Computed values

According to MACE-MPA-0 (machine-learned potential), InLiO in P4/mmm, no. 123 (+0.5% biaxial strain in the (001) plane) has an atomic volume of 13.7 Å^3/atom.

According to WC, a two-dimensional (2D) nanosheet of GeTe has a conduction band minimum below the vacuum level of 3.48 eV.

According to MACE-MPA-0+D3(BJ) (machine-learned potential), 1T-SnS2 (+0.5% biaxial strain in the (0001) plane) has an atomic volume of 22.3 Å^3/atom.

According to GFN1-xTB (tight binding), WMoS2Se2 in Cm, no. 8 (+0.5% biaxial strain in the (100) plane) has a calculated E_gap of 0.78 eV. In experiments on WMoS2Se2 (alloy, P63/mmc), the optical gap is 1.74 eV (nanostructure, UV-Vis absorbance).